beta-CdTeO3 (No. 62) by BEEF-vdW => volume 16.1 Å³/atom; vs experiment: volume 14.95 Å³/atom (293 K, diffraction)
alpha-SnSe (Pnma) by OFR2 => volume 26.5 Å³/atom; vs experiment: SnSe (Fm-3m): volume 27.27 Å³/atom (diffraction)
NaBaP3O9 (P212121) by rev-vdW-DF2 => energy of formation -2.52 eV/atom
KNb3O8 (No. 63) by MS2 (remark: without LO-TO splitting) => top optical phonon 988 cm-1